{"formula": "SnMoS4", "sg": "P-6m2", "case": "ε_biax = +1.5% in the (0001) plane", "xc": "PBE+D3(BJ)", "volume per atom [Å^3/atom]": 19.9}
{"formula": "ordered Ge0.75Si0.25", "sg": "P-6m2", "xc": "GGA-PBE", "volume per atom [Å^3/atom]": 23.1}
{"formula": "CsCl-type AuMg", "xc": "GGA-PBEsol", "volume per atom [Å^3/atom]": 17.3, "observed": "volume = 17.48 Å³/atom (diffraction)"}
{"formula": "ordered Ta0.5Nb0.5TiSi4", "sg": "Amm2", "xc": "PET-OMAD-S (machine-learned potential)", "volume per atom [Å^3/atom]": 14.2}
{"formula": "HfNbGe4", "sg": "F222", "xc": "GGA-PBE", "volume per atom [Å^3/atom]": 17.2}
{"formula": "WSn2", "sg": "P6422", "xc": "GGA-PBEsol", "volume per atom [Å^3/atom]": 19.1}
{"formula": "Li3Ag", "sg": "Fm-3m", "case": "ε_biax = +2.4% in the (001) plane", "xc": "PBE+D3(BJ)", "volume per atom [Å^3/atom]": 15.3}
{"formula": "Ca2FeMoO6", "sg": "P2_1/c", "case": "ε_biax = -1.5% in the (010) plane", "xc": "PET-MAD-S 1.6 (machine-learned potential)", "volume per atom [Å^3/atom]": 10.7, "observed": "unstrained Ca2FeMoO6 (P21/c): volume = 11.52 Å³/atom (diffraction)"}
{"formula": "Ca4PI5", "sg": "I4/mmm", "xc": "PBE+D3(BJ)", "volume per atom [Å^3/atom]": 38.6}
{"formula": "ordered YIn0.5Ga0.5O3", "sg": "R3", "case": "at 12 GPa", "xc": "LAK", "volume per atom [Å^3/atom]": 12.3}
{"formula": "Fe5Co4Ni", "sg": "Cmmm", "case": "+2.4% biaxial strain in the (001) plane", "xc": "GGA-PBEsol", "volume per atom [Å^3/atom]": 11.1}
{"formula": "Ba3AlAs3", "sg": "Cmce", "case": "ε_biax = +3% in the (001) plane", "xc": "PET-OMAD-S+D3(BJ) (machine-learned potential)", "volume per atom [Å^3/atom]": 31.9, "observed": "unstrained Ba3AlAs3 (Cmce): volume = 32.33 Å³/atom (200 K, diffraction)"}